compound	space group	system	functional	remark	result	lab value
HfGeZrTiO8	C2, No. 5	neutral interstitial copper (Cu_i), 24-atom host supercell	PBE0	-	calculated HOMO-LUMO gap 2.569 eV; total magnetization of the cell 1 μ_B; largest atomic spin magnetic moment 0.859 μ_B	-
cubic SrTiO3	-	substitutional rubidium on the strontium site (Rb_Sr), 1 in every 8 substituted	MS2	doubtful: it includes the strain energy of another functional's geometry	substitution energy E_sub 5.0 eV	-
TiS2	P-3m1, No. 164	neutral titanium vacancy defect (Vac_Ti), 27-atom host supercell	PBE+D3(BJ)	-	average nearest-neighbor outward relaxation at the defect site 0.037 Å; maximum atomic displacement in the host lattice 0.055 Å	-
PbAl2HfO6(11-20) slab	P-3m1, No. 164	slab thickness = 5.2 Å	PBE	-	surface energy σ 0.6 J m-2	-
ordered In0.5Ga0.5Se	P3m1, No. 156	freestanding sheet, layer count 3	PBE+D3(BJ)	-	calculated VBM–CBM gap 0.8 eV	-
9R-ZnS	R3m	-	LDA	-	formation energy -0.9 eV atom⁻¹	ZnS (phase not stated): formation enthalpy -206 kJ/mol, or -1.068 eV/atom (298 K)
MnNiTe2(10-10) slab	P-3m1, No. 164	slab thickness = 10.4 Å	MS2	doubtful: it includes the strain energy of another functional's geometry	surface energy σ 0.5 J m-2	-
InGa2AlP4	Cm	(010) surface, 5.9 Å film	PBE0@PBE	-	calculated lowest direct bandgap 2.024 eV	-
IrCoNiAl3	P4mm, No. 99	substitutional germanium on the aluminum site (Ge_Al) (next to 6 Al, 4 Ir and 4 Ni), Ge doping level: 16.7%	PW91	-	N(E) within ~0.4 eV of E_F 0.412 states/eV per atom; DOS spin polarization near E_F 2.40 %; total magnetization of the cell 1.013 μ_B; largest atomic spin magnetic moment 0.494 μ_B	-
GeC	Cm, No. 8	substitutional antimony on the germanium site (Sb_Ge) (site 5 of 5), 1 in every 15 substituted	PBEsol	doubtful: it relaxed to a cell whose proportions differ from the given one's by over 8%	substitution energy E_sub 3.1 eV	-
rock-salt TiN	Fm-3m	(001) surface, 8.5 Å film	PBEsol	-	work function 2.9 eV	TiN (Fm-3m): work function 3.74 eV
ordered W0.5Mo0.5Se2	Pm, No. 6	freestanding sheet, layer count 2	r2SCAN+rVV10	doubtful	electron affinity (EA) 4.0 eV	-
ordered MoS1.75Se0.25	Pm, No. 6	substitutional arsenic on the sulfur site (As_S) (site 2 of 7), As doping level: 7.14%	r2SCAN+rVV10	-	calculated widest band gap in the vicinity of the Fermi level 0.443 eV; calculated HOMO-LUMO gap 0.000 eV	-
sphalerite-type CdTe(110) slab	-	slab thickness = 16.1 Å	PBE	-	electron affinity (EA) 4.0 eV	CdTe (zinc blende, F-43m): electron affinity 4.28 eV (300 K)
Mo(110) slab	Im-3m, No. 229	slab thickness = 8.9 Å	optB86b-vdW	-	work function 4.8 eV	work function 4.95 eV ((110) face)
LaAlGe	-	thin (110)-oriented layer, ≈8 Å thick, Al → Ga substitution at the outermost Al sites	PBEsol	-	work function 3.6 eV	-
TaNbSi	-	thin (11-20)-oriented layer, ≈8 Å thick, Si → C substitution at the outermost Si sites	PBE	-	average distance from each atom to its closest neighbor 2.260 Å; height difference Δz between the highest and lowest atoms 6.522 Å; nearest-neighbor distance between a substituted site and the rest of the film 2.117 Å	-
ordered InSb0.5As0.5	P-4m2, No. 115	-	PBE	-	density ρ 5.365 g cm⁻³; average distance from each atom to its closest neighbor 2.748 Å; As–neighbour distance averaged over the 4 closest atoms 2.718 Å; Sb–neighbour distance averaged over the 4 closest atoms 2.840 Å	-
H4MnO2Cl2	C2/m, No. 12	-	r2SCAN	not the ground state	largest atomic spin magnetic moment 4.140 μ_B	-
ordered ZnTe0.75S0.25	P-43m, No. 215	-	PBEsol0	-	calculated VBM–CBM gap 2.4 eV	-
ordered Ge0.5Si0.5O2(100) slab	Pmn2_1, No. 31	slab thickness = 4.2 Å	PBEsol	-	electron affinity (EA) 6.8 eV	-
SnSi2Ge3	I-4m2, No. 119	substitutional carbon on the germanium site (C_Ge) (next to 4 Si), C doping level: 6.67%	PBE	-	calculated widest band gap in the vicinity of the Fermi level 0.246 eV; calculated HOMO-LUMO gap 0.246 eV	-
Ta2WN3	R32, No. 155	-	PBEsol	-	N(E) within ~0.4 eV of E_F 0.322 states/eV per atom; WN–TaN mixing energy (P-6m2 endmembers as reference) -13.07 meV per atom	-
ordered Cd0.8Hg0.2S(11-20) slab	R3m, No. 160	slab thickness = 8.3 Å	PBEsol+D3(BJ)	-	electron affinity (EA) 4.2 eV	-